Calculated properties

## Cd₃Be₃S₅Te in P3m1
PBEsol results
density of states within about 0.4 eV of the Fermi level: 0.085 states/eV per atom

## Hf-Pt-Ni-Cu compound HfPtNiCu in F4̄3m
HSE06 results
density of states within about 0.2 eV of the Fermi level: 0.469 states/eV per atom
mean Fermi velocity: 6.366 10⁵ m/s

## TlPbTeCl in R3m
PBEsol results
bulk modulus: 29 GPa

## Ti-Os-Pb compound TiOs₂Pb in Fm3̄m
HSE06 results
bulk modulus: 247 GPa

## Ga₅N₃As₂ in R3m
PET-OMat-S (machine-learned potential) results
lowest optical phonon at the zone centre (negative if imaginary): 63.18 cm⁻¹

## Pd-Pt-Sn compound Pd₂PtSn in P4/mmm
r2SCAN results
remark: without LO-TO splitting
highest zone-center phonon frequency: 195 cm-1

## CaMgTl₂Br₃Cl₃ in P1
r2SCAN results
remark: doubtful
formation energy: -1.83 eV/atom

## ordered In₀.₅Al₀.₅Te in I4/mcm
PBEsol results
lowest optical phonon at the zone centre (negative if imaginary): -35.23 cm⁻¹

## barium calcium arsenide BaCa₂As₂ in P3̄m1, on the lattice of BaCa2P2
PBEsol results
remark: doubtful
static dielectric constant: 14.7

## ordered Ga₀.₇₅Al₀.₂₅Sb in Pm
r2SCAN results
density: 5.178 g/cm³
mean distance to the nearest neighbour: 2.655 Å
lattice constant a: 7.141 Å
lattice constant b: 4.332 Å
lattice constant c: 7.497 Å
β of the conventional cell: 90.01 °

## Li2LaBiTe4 in P2/m
rMS-RPBEl results
volume: 31.2 Å³/atom

## CaAl₂B₂O₇ in R32
HSE06+BSE results
binding energy of the lowest direct exciton: 1.196 eV
energy of the lowest bright exciton: 5.330 eV
refractive index at 589 nm with excitons: 1.641

## rubidium magnesium gold telluride RbMgAuTe₂ in Cmme
rSCAN results
calculated band gap: 2.45 eV

## Zr-Mg-Al compound Zr₂MgAl in Cmmm
WC results
density of states within about 0.2 eV of the Fermi level: 0.812 states/eV per atom

## Zr2NbCo2 in Immm, +1.2% biaxial strain in the (001) plane
OFR2 results
density of states within about 0.2 eV of the Fermi level: 0.883 states/eV per atom

## titanium platinum silicide TiPtSi in F4̄3m
GLLB-SC results
calculated smallest direct gap: 2.415 eV

## SnGeSSe in R3m, +3% biaxial strain in the (0001) plane
PET-OMAD-S (machine-learned potential) results
volume: 23.2 Å³/atom

## Mn-In-Sn compound MnInSn in I4mm
MACE-MPA-0 (machine-learned potential) results
lowest optical phonon at the zone centre (negative if imaginary): 59.97 cm⁻¹

## Ga₄Al₂As₅Sb in P3m1
HSE06 results
volume: 24.0 Å³/atom

## Mg-Au-Cu compound Mg₄AuCu₃ in P4/mmm
LDA results
density of states within about 0.2 eV of the Fermi level: 0.282 states/eV per atom

## BaSr₂NbSn₂O₉ in P3m1
mTASK results
remark: doubtful: a missing or small moment may come from starting with too little spin, or none
density of states within about 0.4 eV of the Fermi level: 0.341 states/eV per atom

## Y-Cu-Al compound Y₂CuAl₃ in P3m1
HSEsol results
volume: 20.2 Å³/atom

## MgB₂Se₄ in I4/m
r2SCAN+D3(BJ)-ATM results
hole mass (harmonic mean over directions): 0.549 m_e

## KAlSeTe in I2₁2₁2₁, +2.4% uniaxial strain along [010]
r2SCAN results
calculated smallest direct gap: 2.983 eV

## tin platinum oxide SnPtO₄ in I4₁md
PBEsol results
mean electron effective mass: 0.44 m_e

## TlInSe₂O₆F₂ in Pm
SevenNet-l3i5 (machine-learned potential) results
volume: 16.5 Å³/atom

## MnRhPtAl in F-43m
MACE-MPA-0 (machine-learned potential) results
remark: without LO-TO splitting
highest zone-center phonon frequency: 265 cm-1

## Cs2PdF6 in P-3m1, at 5 GPa
r2SCAN results
remark: without LO-TO splitting
highest zone-center phonon frequency: 597 cm-1

## rhodium zinc boride Rh₂ZnB₂ in I4/mmm
MACE-MPA-0 (machine-learned potential) results
remark: doubtful: it relaxed to a cell whose proportions differ from the given one's by over 8%
formation energy: -0.30 eV/atom

## indium monosulfide in Pnnm, +1% biaxial strain in the (100) plane, other dimensions held
r2SCAN+rVV10 results
energy relative to the unstrained cell: 1.784 meV/atom
mean in-plane stress, positive in tension: 1.172 GPa

## L12 TaCo₃, +1.6% biaxial strain in the (111) plane
LAK results
volume: 12.5 Å³/atom
measured: unstrained TaCo3 (Pm-3m): volume 12.36 Å³/atom (diffraction)

## Zr5TiSn2 in I4/mmm, +4.5% shear strain between [001] and [110]
HSE06 results
calculated band gap: 0.00 eV